First-principles data

Q: What does LAK give for GeZr2O6 in C222?
A: The theoretical direct band gap is 4.706 eV.

Q: What does PBEsol give for Ba2ZrSnO6 in Fm-3m (P = 4 GPa)?
A: The theoretical energy gap is 4.42 eV.
In the lab, BaZr0.5Sn0.5O3 (alloy, Pm-3m) at ambient pressure shows a band gap of 4.2 eV (UV-vis diffuse reflectance at room temperature).

Q: What does BLYP give for tantalum carbide (TaC) in P-6m2 (in the MoC lattice)?
A: The softest optical mode frequency at q = 0 (negative if unstable) is 538.6 cm-1.

Q: What does PBE give for La2FeTiO6 in P4/mmm (at 6 GPa)?
A: The relative change in volume ΔV/V_0 is -3.291 %.